Calculated properties

We ran PBE+D3(BJ) on trigonal Mo1 Nb1 S3 Se1 in P3m1 and found that its mean atomic volume is 18.5 A^3/atom.
When monoclinic Fe2 Mn1 Ni6 Pd3 in Pm is calculated with PBEsol, the net spin moment is 1.19 μ_B/atom.
We ran SCAN on monoclinic Si6 Ta1 Ti1 V1 in P2 (-1% biaxial strain parallel to (001)) and found that its density of electronic states g(E) within roughly 0.2 eV on either side of the Fermi level is 0.264 states/eV per atom, its energy relative to the unstrained structure is 4.267 meV/atom and its mean in-plane stress (negative in compression) is -4.732 GPa.
When tetragonal Al1 La1 Si1 in I4₁md (+1.2% biaxial strain parallel to (001)) is calculated with LDA, the ε⊥ (normal to the (001) plane) is -0.759 %.
We ran PBE on rock-salt AgF in Fm-3m (-0.5% biaxial strain in the (110) plane) (remark: doubtful) and found that its density of electronic states g(E) within roughly 0.2 eV on either side of the Fermi level is 0.181 states/eV per atom.
We ran PBE on tetragonal Ba1 Ca1 O6 Sn2 in P4/mmm and found that its mass density is 6.058 g/cm^3, its mean distance to the closest neighbouring atom is 2.217 Å, its a is 4.123 Å, its unit cell dimension c is 8.238 Å and its mean bond length between the Ba site and its 12 nearest neighbours is 2.960 Å.
When orthorhombic Ag1 Ga1 S1 Se1 in I2₁2₁2₁ (-3% biaxial strain parallel to (001)) is calculated with r²SCAN, the electron effective mass is 0.14 mₑ.
We ran r²SCAN on Na3ScF2Cl4 in I4/mmm (on the lattice of Na3ScF2Br4) (remark: doubtful) and found that its electron effective mass is 4.77 mₑ.
When orthorhombic K1 O6 Ru2 Sc1 in Amm2 is calculated with PBEsol, the net spin moment is 0.15 μ_B/atom.
When tetragonal O2 Pb1 Sn1 Te1 in I4mm (in the unit cell of PbSnO₂Se) is calculated with PBE+D3(BJ), the density of electronic states g(E) within roughly 0.2 eV on either side of the Fermi level is 0.362 states/eV per atom.
As measured, InN (P63mc) has a volume of 15.39 Å³/atom (diffraction). We ran PBE+D3(BJ) on InN in F-43m and found that its mean atomic volume is 16.0 A^3/atom.
We ran PBEsol on orthorhombic Nb1 P2 Ta1 in Pmm2 (-1% biaxial strain parallel to (010)) and found that its mean atomic volume is 15.3 A^3/atom.
As measured, unstrained AlF3 (R-3c) has a band gap of 11.0 eV (approximate value). When ReO3-type aluminium trifluoride (+0.75% biaxial strain parallel to (111)) is calculated with GW (G0W0@PBEsol), the theoretical minimum vertical band gap is 13.25 eV.
Experimentally, unstrained Al2O3 (phase not stated) has a band gap of 8.8 eV (approximate). We ran r²SCAN on Al2O3 in Pna21 (-2.4% biaxial strain in the (010) plane) and found that its theoretical band gap Eg is 6.20 eV.
When orthorhombic Co1 Ge1 Ru5 Si2 in Amm2 is calculated with PET-OMat-S (machine-learned potential), the G_VRH is 87.85 GPa and the Young's modulus (Voigt–Reuss–Hill average) is 233.9 GPa.
When cubic C1 Hf4 N3 in Pm-3m (in the unit cell of Nb₄CN₃) is calculated with SCAN, the density of electronic states g(E) within roughly 0.2 eV on either side of the Fermi level is 0.245 states/eV per atom.